triclinic Sc5SbTe5 in P-1, No. 2 | MS-B86bl | density of states within about 0.4 eV of the Fermi energy 0.405 states/eV per atom
orthorhombic Cd8S7Se in Pmm2, No. 25, neutral vacant S site (VS) (site 1 of 5), 32 atoms per supercell, pure elements as reference | DFT-r2SCAN | defect formation energy 3.32 eV
orthorhombic Zr3Ni4Sb2As2 in Fmm2, No. 42 | DFT-r2SCAN | a-axis length 8.479 Å | lattice parameter b 8.479 Å | length of lattice vector c 11.49 Å
monoclinic HfZr7O4 in Cm, No. 8 | r2SCAN+rVV10 | calculated bandgap 0.00 eV
orthorhombic V2NbMoTe8 in Pmm2, No. 25 | rVV10 | a-axis length 3.672 Å | lattice parameter b 13.84 Å | length of lattice vector c 6.347 Å | volumetric mass density 6.754 g/cm³ | average nearest-neighbor distance ⟨dNN⟩ 2.762 Å | Mo–neighbour distance averaged over the 6 closest atoms 2.780 Å
cubic Ca2RhPd in Fm-3m, No. 225, neutral Ca on the Pd site (CaPd), 32 atoms per supercell, pure elements as reference | PET-OMat-S (machine-learned potential) | defect formation energy 1.21 eV
monoclinic CuCdAlS3 in Cm, No. 8 | DFT-PBEsol (remark: without LO-TO splitting) | highest Γ-point phonon frequency 462 cm⁻¹
Mg4RhNi in P4/mmm, (110) surface, 6.6 Å film | DFT-PBEsol | work function Φ 3.96 eV
Fe5CoPt4 in Pmmm, (110) surface, 4.3 Å film | vdW-DF2 (remark: doubtful: it includes the strain energy of another functional's geometry) | surface energy per unit area 1.18 J/m^2
orthorhombic MgCdO2 in Pmmn, No. 59 | r2SCAN+D3(BJ) | calculated lowest direct bandgap 2.342 eV
tetragonal SrLaGaO4 in I4mm, No. 107, (1 0 0) face, 9.6 Å thick layer | GAM (remark: doubtful: it includes the strain energy of another functional's geometry) | surface energy per unit area 0.86 J/m^2
tetragonal NbCoAl5 in P4/mmm, No. 123, neutral Nb on the Co site (NbCo), 28 atoms per supercell, pure elements as reference | rVV10 | defect formation energy 3.41 eV
orthorhombic La6HfSc2 in Immm, No. 71 | PET-OMat-S (machine-learned potential) | volume per atom 32.1 A^3/atom
K5F4Cl in R-3m, neutral Cl vacancy, 40-atom cell, from the pure elements | r2SCAN+rVV10 | defect formation energy 4.99 eV
ThCr2Si2-type SrCo2Si2 in I4/mmm, No. 139, neutral vacant Si site (VSi), 25 atoms per supercell | HSE12s | density of states within about 0.4 eV of the Fermi energy 0.319 states/eV per atom
MgCu2O3 in Pmmn, Fe substituting for Mg, 1 in 8 | DFT-PBEsol (remark: doubtful: the cells may be in different spin or electronic states, so their differences needn't come from the stated change) | density of states within about 0.4 eV of the Fermi energy 0.359 states/eV per atom
Ca2SnO4 in Imma, Pb substituting for Sn, 1 in 4 | DFT-r2SCAN | substitution energy 2.52 eV
orthorhombic Ti2TaAl3 in Cmmm, No. 65, (0 1 0) face, 11.9 Å thick layer | optB88-vdW | density of states within about 0.2 eV of the Fermi energy 0.750 states/eV per atom
orthorhombic SiO2 in P212121, No. 19 | DFT-r2SCAN | volume per atom 14.4 A^3/atom [experiment: volume = 15.57 Å³/atom (diffraction)]
tetragonal BaLaCuO4 in I4mm, No. 107, neutral vacant Cu site (VCu), 35 atoms per supercell | DFT-r2SCAN | density of states within about 0.4 eV of the Fermi energy 0.243 states/eV per atom
tetragonal Ti5ZnGa2 in I4/mmm, No. 139, (1 0 0) face, 6.0 Å thick layer | DFT-r2SCAN | surface energy per unit area 1.85 J/m^2
trigonal Zr2O in P-3m1, No. 164, (11-20) face, 6.5 Å thick layer | DFT-r2SCAN | surface energy per unit area 1.95 J/m^2
orthorhombic Rh5Si3 in Pbam, No. 55, (0 1 0) face, 10.1 Å thick layer | MACE-MPA-0 (machine-learned potential) | surface energy per unit area 1.98 J/m^2
Fe4Ni in R-3m, (10-11) surface, 6.3 Å film | DFT-r2SCAN | density of states within about 0.2 eV of the Fermi energy 0.854 states/eV per atom | degree of spin polarisation around EF -64.52 % | largest local magnetic moment (spin contribution) 3.143 μB